Y<sub>3</sub>Tl in Pm-3m, under biaxial strain of -0.75% in the (111) plane / DFT-HSE06 / DOS within ~0.2 eV of E<sub>F</sub> 1.315 states/eV per atom / mean magnitude of the group velocity on the Fermi surface 2.613 10⁵ m/s / ΔE vs. the undeformed cell 1.038 meV per atom / mean in-plane stress σ<sub>∥</sub> (positive = tensile) -0.669 GPa
LiNb<sub>3</sub>O<sub>8</sub> in P2<sub>1</sub>/c / TASK / computed smallest direct gap 4.085 eV [experimental value: band gap = 3.89 eV (powder, optical absorption edge)]
MgMn<sub>4</sub>SeTe<sub>4</sub> in R3m / DFT-r2SCAN / formation energy from the elements -0.71 eV/atom
C<sub>10</sub>H<sub>16</sub>N<sub>2</sub>Se<sub>2</sub> in P-1, 1 GPa / HSE06+D3 / computed energy gap 3.47 eV
Hf2TiSe3Te3 in P3m1 / r2SCAN+rVV10 / DOS within ~0.2 eV of E<sub>F</sub> 0.223 states/eV per atom
SmInTe<sub>2</sub> in R-3m / DFT-PBEsol / mean atomic volume 32.5 Å³/atom
orthorhombic SiSe<sub>2</sub>, under biaxial strain of +3% in the (001) plane / r2SCAN+D3(BJ) / ΔE vs. the undeformed cell 3.037 meV per atom / mean in-plane stress σ<sub>∥</sub> (positive = tensile) 0.569 GPa
Lu2Zr2S7 in Fd-3m / DFT-r2SCAN / electron band mass 0.36 mₑ
Rb<sub>4</sub>AuH<sub>3</sub> in Fmmm / MS0 (remark: doubtful: the cells may differ in a second way, such as a distortion that only some of them made, so their differences needn't come from the stated change) / computed energy gap 2.29 eV
Ta10Nb3 in P-1, at 12 GPa / DFT-PBEsol / mean atomic volume 16.7 Å³/atom
Ti3TaMn4 in Pmmm / DFT-r2SCAN / a-axis lattice constant 2.988 Å / cell length b 4.235 Å / c 8.405 Å / calculated density 8.498 g/cc / average distance from each atom to its closest neighbor 2.566 Å
Hf2Ir2Co2InPb in P-4m2 / PBEsol+DMFT / largest persistent d-electron local moment in the paramagnet 1.184 μ_B / maximum instantaneous local moment of a d shell 1.660 μ_B